Computed values

According to r2SCAN meta-GGA, monoclinic PdIrO4 [P2/m, #10] has a ΔEf of -0.7 eV atom⁻¹.

At the r2SCAN meta-GGA level, KIF4 [I4/mcm] shows a ΔEf of -2.0 eV atom⁻¹.

According to r2SCAN meta-GGA, hexagonal TiVGaN [P6_3mc, #186] has a ΔEf of -1.1 eV atom⁻¹.

According to r2SCAN meta-GGA, 6H-SrMnO3 has a ΔEf of -2.6 eV atom⁻¹.

According to r²SCAN+U, monoclinic Fe2Ti2O7 [C2/m, #12] has a ΔEf of -2.5 eV atom⁻¹.

According to r2SCAN meta-GGA, Cu2SiSe3 [Cc] has a ΔEf of -0.4 eV atom⁻¹.

According to r2SCAN meta-GGA, Ni2PtGa [P4/mmm] (no spin) has a ΔEf of -0.4 eV atom⁻¹.

According to GGA-PBEsol, orthorhombic IrGe [Pnma, #62] has a ΔEf of -0.3 eV atom⁻¹. As measured, IrGe (Pnma) has a formation enthalpy of -66.2 kJ/mol (by direct synthesis calorimetry).

At the vdW-DF-cx level, orthorhombic CuSbSe [Pnma, #62] shows a ΔEf of -0.1 eV atom⁻¹.

According to r²SCAN+U, trigonal Mn2TiO6 [P-31m, #162] has a ΔEf of -2.3 eV atom⁻¹.

At the r2SCAN meta-GGA level, tetragonal Ti4ZnBi2 [I4/mcm, #140] shows a ΔEf of -0.3 eV atom⁻¹.

According to r²SCAN+rVV10, monoclinic TlSeS [C2, #5] has a ΔEf of -0.2 eV atom⁻¹.

At the r2SCAN meta-GGA level, hexagonal Mn3Ni [P6_3/mmc, #194] shows a ΔEf of -0.1 eV atom⁻¹.

According to r2SCAN meta-GGA, cubic V6AlGe [Pm-3, #200] has a ΔEf of -0.3 eV atom⁻¹.

According to r2SCAN meta-GGA, tetragonal LiTlO2 [I4_1/amd, #141] has a ΔEf of -1.2 eV atom⁻¹.

According to r2SCAN meta-GGA, Tl4SiS4 [Cc] has a ΔEf of -0.6 eV atom⁻¹.